formula; space group; system; method; remark; result; expt.
BiSbSTe2; R3m; sheet, 2 layers; MS2; doubtful; E_vac − E_VBM 6.01 eV; -
monoclinic Ge4Mg3O12Zn; C2, No. 5; -; DFT-LDA; doubtful: it includes the strain energy of another functional's geometry; E_form -2.29 eV atom⁻¹; -
orthorhombic LiHS (lithium hydrogen sulfide); Pmc2_1, No. 26; Sb_S center (site 1 of 2), site fraction 1/8; r2SCAN meta-GGA; -; "total spin magnetic moment of the cell 1 Bohr magnetons; largest local magnetic moment (spin contribution) 0.335 Bohr magnetons"; -
Hf3TiSi2Ge2; Fmmm; -; LDA (VWN); -; density of states within about 0.4 eV of the Fermi energy 0.534 states/eV per atom; -
rutile germania(110) slab; -; 15.7 Å thick; PBE+D3(BJ); -; electron affinity 6.30 eV; -
hexagonal Bi3Na(0001) slab; P6_3/mmc, No. 194; 5.6 Å thick; GGA-PBEsol; -; density of states within about 0.2 eV of the Fermi energy 0.628 states/eV per atom; -
trigonal BaF6GaLi; P312, No. 149; H_i[0] center, periodic cell with 27 atoms; GGA-PBE; -; maximum displacement of a host atom from its unrelaxed position 0.030 Å; -
GeTe; P63/mmc; (10-10) surface, 14.7 Å film; GGA-PBE; -; work function φ 4.18 eV; GeTe (R3m): work function 4.8 eV (2e+20 carriers per cm³, p-type, from Al-Al2O3-GeTe junction, tunnelling)
MnCr2S4; Fd-3m; -; SCAN; -; largest local magnetic moment (spin contribution) 4.170 Bohr magnetons; ordered moment 4.7 μB (for Mn, at 4.2 K, by neutron diffraction)
PdNiAuAg; Cm; -; r2SCAN+rVV10; doubtful: it includes the strain energy of another functional's geometry; E_form 0.07 eV atom⁻¹; -
orthorhombic CoCs4MnS4; I222, No. 23; -; GGA-PBE; -; average distance between Co and its 4 nearest neighbours 2.363 Å; -
D022 NbAl3; I4/mmm; -; GGA-PBE; doubtful: it includes the strain energy of another functional's geometry; E_form -0.44 eV atom⁻¹; -
trigonal PtSSe; P-3m1, No. 164; -; GGA-PBE; doubtful: it includes the strain energy of another functional's geometry; E_form -0.33 eV atom⁻¹; -
orthorhombic copper diselenide(100) slab; -; 15.0 Å thick; r2SCAN+rVV10; doubtful: it includes the strain energy of another functional's geometry; surface formation energy 0.63 J m⁻²; -
tetragonal MoO6W; P4cc, No. 103; Ta_W center, site fraction 1/4; GGA-PBE; doubtful; "total spin magnetic moment of the cell 0.455 Bohr magnetons; largest local magnetic moment (spin contribution) 0.041 Bohr magnetons"; -
tetragonal CeCu2Ge2(100) slab; I4/mmm, No. 139; 4.1 Å thick; GGA-PBEsol; -; surface formation energy 1.53 J m⁻²; -
L10 FeNi(110) slab; P4/mmm, No. 123; 7.1 Å thick; GGA-PBE; -; net spin moment 1.74 μB/atom; -
orthorhombic IrRu2; Immm, No. 71; -; GGA-PBE; -; E_form 0.00 eV atom⁻¹; -
rhombohedral GaInSe2; R3m, No. 160; -; PET-MAD-S 1.6+D3(BJ) (machine-learned potential); -; bulk modulus B 32 GPa; -
orthorhombic F9LuSc2; Cmmm, No. 65; Lu_i[0] center, periodic cell with 24 atoms; r2SCAN meta-GGA; -; "total spin magnetic moment of the cell 1 Bohr magnetons; largest local magnetic moment (spin contribution) 0.211 Bohr magnetons"; -
trigonal Cd2HgSTe2; P3m1, No. 156; As_Te center (next to 1 Cd and 3 Hg), site fraction 1/8; GGA-PBEsol; doubtful: the moment doesn't fit the electron count, so bands are partly filled on this k-mesh; "total spin magnetic moment of the cell 0.532 Bohr magnetons; largest local magnetic moment (spin contribution) 0.063 Bohr magnetons"; -
monoclinic GeSi5Ta3; C2, No. 5; V_Ta[0] center (10-fold site), 27-atom supercell, referenced to the pure elements; r2SCAN+rVV10; doubtful: it includes the strain energy of another functional's geometry; formation enthalpy 3.47 eV; -
hexagonal Mg6S2SeTe3; P-62m, No. 189; -; HSE06+D3(BJ); doubtful: it includes the strain energy of another functional's geometry; mixing energy relative to Mg2STe and Mg2SeTe in the P-6m2 structure -0.116 meV per atom; -
orthorhombic H3MnSn; Cmcm, No. 63; two-dimensional (2D) nanosheet, 2-layer slab; PBE+D3(BJ); doubtful; density of states within about 0.2 eV of the Fermi energy 0.265 states/eV per atom; -